Zn4Hg2Cd2Se7S in Pm by PBEsol -> mean distance from S to its 4 nearest neighbours 2.472 Å, mean distance from Se to its 4 nearest neighbours 2.543 Å
PdTa2Se6 in C2/m, point defect P_Se (site 2 of 3), substituted fraction x = 1/18 by MS0 -> density of states within about 0.4 eV of the Fermi level 0.227 states/eV per atom
β-mercuric sulfide, point defect Pb_Hg, 3.7% Pb-doped by SCAN+rVV10 (remark: doubtful) -> net spin moment of the cell 0.250 μB, largest spin moment on one atom 0.038 μB
CdZnMgS2Se in Cc by SCAN -> onset of strong absorption (10 per μm) 3.833 eV, reflectance at 589 nm 17.89 %, refractive index at 589 nm 2.466, extinction coefficient at 589 nm 0.000, refractive index at 193 nm 2.392, extinction coefficient at 193 nm 1.508
LuFr3F6 in I4/m, point defect V_F⁰ (4-fold site), 30-atom supercell, referenced to the pure elements by r²SCAN -> defect formation energy 6.50 eV
ZnLi2Si in P6_3/mmc by rVV10 -> volume 15.9 Å³/atom; vs measured: ZnLi2Si (P-3m1): volume 16.06 Å³/atom (diffraction)
Ta2O5 in Cmmm, Ru substituting for Ta, 1 in 8 by PBEsol+U (remark: doubtful: differences from other cells or methods may come from unequal k-meshes, smearings or other settings) -> largest spin moment on one atom 1.683 μB
V3C2 in Cmcm, (010) face, 9.3 Å thick film by r²SCAN -> surface energy 3.97 J/m2
Zr6AlTe2 in P31m, Br substituting for Te, 1 in 6 by PBEsol -> density of states within about 0.4 eV of the Fermi level 0.782 states/eV per atom
CuCaO2 in P4/mmm, point defect W_Cu, substituted fraction x = 1/8 by r²SCAN -> lattice constant a 3.893 Å, lattice constant c 3.167 Å, mean distance from the doped site to its 4 nearest neighbours 1.873 Å, change in volume per atom 3.227 %
Ga3In5Se8 in P3m1, point defect Al_In (site 5 of 5), substituted fraction x = 1/15 by PET-OMat-S+D3(BJ) (machine-learned potential) -> substitution energy -0.46 eV
Hf2ZrC2N in P3m1 by MACE-MPA-0 (machine-learned potential) -> shear modulus (Hill average) 186.6 GPa, Young's modulus (Hill average) 455.5 GPa, elastic constant C11 524.9 GPa, elastic constant C12 151.9 GPa, elastic constant C13 150.0 GPa, elastic constant C33 492.0 GPa